Calculated properties

* InGeS3 in C2/m: SG4 (remark: doubtful: it includes the strain energy of another functional's geometry) ΔEf -0.32 eV atom⁻¹
* GaRuMg in Pmmm, orthorhombic, +2.4% biaxial strain in the (100) plane: SG4 frequency of the lowest Γ-point optical mode (negative values denote imaginary frequencies) 134.9 1/cm
* LiO in P42/mnm, tetragonal, -2% biaxial strain in the (001) plane: HSE06 volume 9.5 A^3/atom; vs experiment: unstrained LiO (P63/mmc): volume 8.47 Å³/atom (diffraction)
* Pt2PdSb2 in R-3m, rhombohedral: HSE06 volume 19.7 A^3/atom
* BaNa2SiS4 in I-42m, tetragonal: r²SCAN (remark: without LO-TO splitting) top zone-centre optical mode 504 1/cm
* PoGa2Te4 in I4/m, tetragonal: GGA-PBEsol frequency of the lowest Γ-point optical mode (negative values denote imaginary frequencies) 60.79 1/cm
* Al3Ga3Y2 in Pmmm, orthorhombic: HSE06 computed band gap Eg 0.00 eV
* Au2AgZn in Pm: PET-OMAD-S (machine-learned potential) frequency of the lowest Γ-point optical mode (negative values denote imaginary frequencies) 26.41 1/cm
* Ag2InBO4 in I-4: WC electronic DOS in a window of about ±0.2 eV centered on the Fermi energy 0.326 states/eV per atom
* Mg5VO6 in C2/m: HSE06 total magnetic moment per atom 0.25 μB/atom
* Ba2InO3F in P4/nmm: SevenNet-0 (machine-learned potential) (remark: without LO-TO splitting) top zone-centre optical mode 521 1/cm
* InRu2Cr in R-3m, rhombohedral: LDA (remark: not the ground state) electronic DOS in a window of about ±0.4 eV centered on the Fermi energy 0.959 states/eV per atom, maximum local spin moment 1.395 μ_B
* Zr4NiCu in P4/mmm: HSE06 frequency of the lowest Γ-point optical mode (negative values denote imaginary frequencies) 67.26 1/cm
* Ni5Mo in Cmmm, orthorhombic: MACE-MPA-0 (machine-learned potential) volume 11.6 A^3/atom
* Sc3O in P6322, hexagonal: HSE06 computed band gap Eg 0.00 eV
* Pd8Zr in I4/mmm, tetragonal: PET-OMat-S (machine-learned potential) ΔEf -0.44 eV atom⁻¹
* In2Al3P5 in Imm2: r²SCAN ΔEf -0.59 eV atom⁻¹
* CuAu-type CuInS2: r²SCAN average electron effective mass 0.08 m_e; vs experiment: CuInS2 (I-42d): electron mass 0.16 m_e
* MgWF6 in Fm-3m: PET-MAD-S 1.6 (machine-learned potential) VRH shear modulus G 34.63 GPa, VRH Young's modulus 91.30 GPa, elastic stiffness coefficient c11 220.3 GPa, elastic stiffness coefficient c12 15.41 GPa, elastic stiffness coefficient c44 13.25 GPa, polycrystalline Poisson's ratio ν (Hill average) 0.318
* ThCs2BrCl4I in I4mm, tetragonal: MACE-MPA-0 (machine-learned potential) ΔEf -2.14 eV atom⁻¹
* AgRbBr2 in R-3m, rhombohedral: RPA@r2SCAN ΔEf -1.27 eV atom⁻¹
* SbSeCl in P21/m, monoclinic: LDA volume 26.5 A^3/atom
* RhMgSb in F-43m, cubic: PET-OMat-S (machine-learned potential) ΔEf -0.51 eV atom⁻¹
* Zn2Ru2NbHf3 in I4mm, tetragonal: HSE06 volume 17.0 A^3/atom
* In2CdSiAs2P2 in Fmm2, orthorhombic: GGA-PBEsol (remark: doubtful) static dielectric constant ε0 15.7
* CdPb3Se4 in C2/m, monoclinic: GGA-PBEsol computed band gap Eg 0.58 eV
* Sn3CoHf2 in Cmmm, orthorhombic: r²SCAN calculated density 9.283 g/cm3, mean nearest-neighbour (NN) spacing 2.806 Å, lattice parameter a 6.218 Å, lattice constant b 9.732 Å, c lattice constant 4.565 Å, mean distance d_avg of the 10 nearest atoms from the Hf site 2.944 Å
* RbZn4P2Bi in R-3m, rhombohedral, on the lattice of RbCd4P2Bi: r2SCAN+SOC computed band gap Eg 0.00 eV
* Al2BeTe2Se2 in P1, triclinic: GGA-PBEsol compression modulus 43 GPa
* Al2PtTi in Fm-3m, cubic: PBEsol+DMFT maximum PM-phase persistent d-shell moment 1.498 μ_B, largest instantaneous d-shell magnetic moment 2.123 μ_B
* IrLa in P63/mmc, hexagonal: HSE06 electronic DOS in a window of about ±0.2 eV centered on the Fermi energy 0.307 states/eV per atom, average Fermi velocity 5.268 10⁵ m/s
* MoTa2Ti in F-43m, cubic: LDA volume 16.1 A^3/atom